According to DFT (PBEsol), PbHgSe2 in P-4m2 has an average volume per atom of 33.7 Å³ per atom.
At the PET-MAD-S 1.6 (machine-learned potential) level, La4AgHgCu2Sb8 in I-42m (-2% axial strain in the [001] direction) shows an average volume per atom of 25.9 Å³ per atom.
According to SevenNet-0 (machine-learned potential), AgLaO2 in I41/amd has an average volume per atom of 16.9 Å³ per atom.
At the PET-OMat-S+D3(BJ) (machine-learned potential) level, alpha-Zr2N2S shows an average volume per atom of 14.3 Å³ per atom. When Zr2N2S (P-3m1) is measured, the volume is 14.43 Å³/atom (diffraction).
At the DFT (PBEsol) level, AuAgSn3 in C2 (+4.5% uniaxial strain along [100]) shows an average volume per atom of 23.1 Å³ per atom.
At the DFT (PBE) level, Dy5Fe2B7 in Cmmm shows an average volume per atom of 15.5 Å³ per atom.
According to PET-OMAD-S+D3(BJ) (machine-learned potential), MoSSe in Cm (under 0.5 GPa pressure) has an average volume per atom of 17.4 Å³ per atom.
According to SevenNet-l3i5 (machine-learned potential), Li2NbOsS6 in R-3 has an average volume per atom of 17.9 Å³ per atom.
At the DFT (PBE) level, ordered Sn0.5Si0.5O2 in C2 (biaxially strained by +1.5% in the (100) plane) shows an average volume per atom of 19.3 Å³ per atom.
According to r2SCAN meta-GGA, nitratine (NaNO3) in R-3c (-0.5% uniaxial strain along [11-20]) has an average volume per atom of 12.0 Å³ per atom. As measured, unstrained NaNO3 (R-3c) has a volume of 12.48 Å³/atom (293 K, diffraction).
According to PBEsol+D3, wurtzite ZnTe in P63mc has an average volume per atom of 28.1 Å³ per atom. Measurements on it find a volume of 27.59 Å³/atom (diffraction).
At the MEAM (force field) level, Fe2Co2Ni in R3m (-1.5% axial strain in the [11-20] direction) shows an average volume per atom of 11.3 Å³ per atom.